Computed values

[LDA] corundum-type dithallium trioxide: lowest zone-center optical phonon frequency (negative if imaginary) = 75.58 cm-1
[rVV10] Ge2SbAlTe5 (P3m1): E_form = -0.16 eV atom⁻¹
[PBEsol] CrTiN2 (P2/m, #10), strained +3% in shear between [001] and [010]: net magnetization = 0.54 μ_B/atom
[WC] Al2PSb (P4/mmm, #123), P = 1.5 GPa: density of states N(E) averaged over approximately EF ± 0.2 eV = 0.501 states/eV per atom
[PBEsol] Si3C2Ge (Cm, #8), -1.6% (001) biaxial strain (remark: doubtful): c-axis lattice parameter = 7.107 Å, distance from C to its farthest first-shell neighbor = 2.133 Å, (001) out-of-plane strain = 1.350 %
[PBEsol] NaLiTe (Pnma): orientationally averaged effective hole mass (harmonic average) = 0.458 m₀
[r2SCAN+rVV10] RuPdZnPb (P4mm), +1.6% biaxial strain in the (001) plane: mean atomic volume = 16.4 Å³/atom
[PBE] MgCd2SSe2 (Imm2), -1.2% biaxial strain in the (001) plane: strain energy Es = 1.244 meV atom⁻¹, average in-plane stress (tensile positive) = -0.561 GPa
[LDA] AlInScN3 (P3m1, #156), -0.75% (10-10) biaxial strain: mean atomic volume = 10.4 Å³/atom
[BLYP] Ta4NbWCN5 (Pm), +2.25% uniaxial strain along [010], other dimensions held: density of states N(E) averaged over approximately EF ± 0.4 eV = 0.163 states/eV per atom
[HSE06] La4S3Te3 (R3m, #160): calculated lowest direct bandgap = 1.535 eV
[PBEsol] Al8Cu3Pt2Co3 (Pmm2, #25), +1.2% (001) biaxial strain: mean atomic volume = 12.7 Å³/atom
[PBE] V5Ge3 (I4/mcm): theoretical density = 7.034 g/cm^3, mean nearest-neighbour (NN) spacing = 2.501 Å, cell parameter a = 9.587 Å, c-axis lattice parameter = 4.856 Å, average first-shell bond length around the V site = 2.706 Å; vs measured: a = 9.566, c = 4.841 Å (polycrystal, powder X-ray diffraction)
[SevenNet-0 (machine-learned potential)] Mg3ZnSe4 (Pm-3m): bulk modulus K = 68 GPa
[PBE] Co3Ti2Si4 (P-3m1), on the lattice of Co3V2Si4: density of states N(E) averaged over approximately EF ± 0.2 eV = 0.671 states/eV per atom
[r2SCAN+rVV10] lead indium tantalate (Pmm2, #25) (remark: doubtful): orientationally averaged effective hole mass (harmonic average) = 0.735 m₀
[PET-OMAD-S (machine-learned potential)] PbSi5C3Ge3 (P3m1, #156): shear modulus (VRH average) = 51.73 GPa, polycrystalline Young's modulus (Hill) = 132.4 GPa, C11 = 160.0 GPa, C12 = 60.95 GPa, C13 = 60.13 GPa, C33 = 231.1 GPa
[PW91] Hf2TiS6, two-dimensional crystal: valence band maximum below the vacuum level = 6.12 eV
[r2SCAN+rVV10] SrSnBr4 (P4/nmm): calculated VBM–CBM gap = 2.85 eV
[PBEsol] BiSbI6, sheet: lowest zone-center optical phonon frequency (negative if imaginary) = 26.25 cm-1
[SevenNet-l3i5 (machine-learned potential)] RuHfPb2O6 (Fm-3m, #225): mean atomic volume = 13.4 Å³/atom
[r²SCAN] CuAu-type copper indium selenide, -2% (001) biaxial strain (remark: without LO-TO splitting): highest optical phonon frequency at Γ = 217 cm-1; vs measured: unstrained CuInSe2 (I-42d): highest zone-centre phonon 212 cm⁻¹ (unpolarised far-infrared reflectivity)
[PBEsol] tetragonal perovskite monostrontium ruthenate (I4/mcm, #140), +2.25% (001) biaxial strain: density of states N(E) averaged over approximately EF ± 0.2 eV = 0.763 states/eV per atom, spin polarization ratio near the Fermi energy = -25.86 %, largest on-site spin moment = 0.456 Bohr magnetons, strain energy Es = 9.222 meV atom⁻¹, average in-plane stress (tensile positive) = 3.185 GPa; vs measured: unstrained SrRuO3 (Pnma): ordered moment 1.4 μB (for Ru, neutron powder diffraction)
[PET-OMat-S (machine-learned potential)] TiMo (C2/m), +1.5% uniaxial strain along [001]: mean atomic volume = 16.3 Å³/atom